{"formula": "Rb₂CaZnF₆", "sg": "#225", "xc": "r2SCAN+D3(BJ)", "computed lowest direct band-gap energy E_dir [eV]": 6.716}
{"formula": "ZrSnS₃Te", "sg": "#156", "xc": "rVV10", "lowest zone-center optical phonon frequency (negative if imaginary) [cm^-1]": 22.84}
{"formula": "Sr4SeS3", "sg": "Pm-3m", "xc": "PBEsol", "electron effective mass m* [m₀]": 0.39}
{"formula": "Pd₆In₃Ti₂Ga", "sg": "#65", "xc": "r2SCAN", "mean atomic volume [Å3/atom]": 16.4}
{"formula": "CsRbNa₂S₂", "sg": "#99", "xc": "PBEsol", "enthalpy of formation [eV per atom]": -1.10}
{"formula": "YZrCu", "sg": "#129", "xc": "PBEsol", "incompressibility [GPa]": 79}
{"formula": "Nb₃Au₂", "sg": "#139", "case": "ε_[100] = -1.5%, uniaxial", "xc": "PET-OMat-S (machine-learned potential)", "remark": "without LO-TO splitting", "highest-frequency Γ mode without LO–TO splitting [cm^-1]": 232}
{"formula": "Ti₃Fe₆In₂Ga", "sg": "#71", "xc": "LDA", "remark": "doubtful: it includes the strain energy of another functional's geometry", "alloy formation enthalpy from the Fm3̄m parent compounds TiFe₂In and TiFe₂Ga [meV atom⁻¹]": 7.695}
{"formula": "3R-silver gallate", "case": "ε_[0001] = -3%, uniaxial", "xc": "LDA", "mean atomic volume [Å3/atom]": 11.6, "expt.": "unstrained AgGaO2 (Pna21): volume = 13.59 Å³/atom (293 K, diffraction)"}
{"formula": "ScNb₂Mg", "sg": "#123", "xc": "optB86b-vdW", "computed E_gap [eV]": 0.00}
{"formula": "Hf₂TaNbC₄", "sg": "#25", "xc": "r2SCAN", "enthalpy of formation [eV per atom]": -0.95}
{"formula": "In₅GaN₄As₂", "sg": "#1", "xc": "r2SCAN", "average distance d_avg from Ga to the 2 nearest atoms [Å]": 1.991}
{"formula": "SrPd2In", "sg": "R-3m", "xc": "PBEsol", "incompressibility [GPa]": 54}
{"formula": "HfPtNiSi2", "sg": "I-4m2", "xc": "HSE06", "lowest zone-center optical phonon frequency (negative if imaginary) [cm^-1]": 19.04}
{"formula": "VRhGa", "sg": "I4mm", "xc": "r2SCAN+rVV10", "mean atomic volume [Å3/atom]": 13.4}
{"formula": "In₃Ga₂P₄Sb", "sg": "#8", "case": "+1.5% [100]/[010] shear strain", "xc": "r2SCAN", "lowest zone-center optical phonon frequency (negative if imaginary) [cm^-1]": 58.97}
{"formula": "ScRh₂PtB", "sg": "#123", "xc": "WC", "computed E_gap [eV]": 0.00}
{"formula": "CrPd₂Ni₃P₃", "sg": "#38", "xc": "rMS-RPBEl", "mean atomic volume [Å3/atom]": 12.1}
{"formula": "GeCrTe₃", "sg": "#148", "xc": "r2SCAN+rVV10", "maximum atom-resolved spin moment [μ_B]": 3.316, "expt.": "ordered moment = 3 μB (layered van der Waals crystal, ferromagnetic, single crystal, for Cr, 10 K, magnetization)"}
{"formula": "indium(II) selenide", "sg": "#58", "xc": "r2SCAN", "remark": "without LO-TO splitting", "highest-frequency Γ mode without LO–TO splitting [cm^-1]": 235, "expt.": "InSe (gamma (layered), R3m): highest zone-centre phonon = 227 cm⁻¹ (Raman)"}
{"formula": "HgZn₃S₄", "sg": "#8", "case": "at a pressure of 2 GPa", "xc": "r2SCAN+D3(BJ)-ATM", "mean atomic volume [Å3/atom]": 20.3}
{"formula": "Ga₆PAs₅", "sg": "#115", "case": "constrained to the Al₆PAs₅ lattice", "xc": "HSE06", "computed lowest direct band-gap energy E_dir [eV]": 1.534}
{"formula": "CaRhNiPb₂", "sg": "#119", "xc": "SOGGA", "mean atomic volume [Å3/atom]": 21.5}
{"formula": "Cr₄Ir₃Rh", "sg": "#139", "xc": "r2SCAN", "ρ [g/cm^3]": 14.38, "average nearest-neighbor distance [Å]": 2.617, "cell length a [Å]": 5.293, "lattice constant c [Å]": 7.317, "average distance d_avg from Rh to the 12 nearest atoms [Å]": 2.627, "average distance d_avg from Ir to the 12 nearest atoms [Å]": 2.627}